CaZrSb (I4/mmm, no. 139)
functional: r2SCAN
volume: 27 Å³ per atom

CdIn2Sn (P4/mmm, no. 123)
functional: r2SCAN
volume: 26 Å³ per atom

magnesium metavanadate (MgV2O6) (C2/c, no. 15)
functional: r2SCAN+U
volume: 16 Å³ per atom
experimental value: MgV2O6 (C2/m): volume 11.28 Å³/atom (diffraction)

TlGaAl2As4 (I-42m, no. 121)
functional: r2SCAN+rVV10
volume: 24 Å³ per atom

Hg2Ga4GeSiP8 (P2, no. 3)
functional: HSE06
volume: 21 Å³ per atom

Rb4Hf4Ge3O16 (R3m, no. 160)
functional: r2SCANh
volume: 20 Å³ per atom

Ga6W11Te6S22 (P-6, no. 174)
functional: r2SCAN+rVV10
volume: 22 Å³ per atom

Li3NiIr5Zn (Cm)
functional: PBEsol
volume: 13 Å³ per atom

MoNiP2 (P63/mmc)
functional: r2SCAN
volume: 13 Å³ per atom

SrCu2InSn (P4/nmm)
functional: r2SCAN
volume: 22 Å³ per atom

Pb2Be4O7 (P6_3mc, no. 186)
functional: r2SCAN
volume: 10 Å³ per atom

Sr5Ru2O9 (I4/mmm)
functional: r2SCAN
volume: 14 Å³ per atom

LiTaW3N6 (P6_322, no. 182)
functional: r2SCAN
volume: 10 Å³ per atom

NaAlGe5 (P1, no. 1)
functional: r2SCAN+rVV10
volume: 23 Å³ per atom

SrCaVMoO6 (Pc, no. 7)
functional: r2SCAN
volume: 12 Å³ per atom

AlNbO3 (C2/m)
functional: r2SCAN
volume: 11 Å³ per atom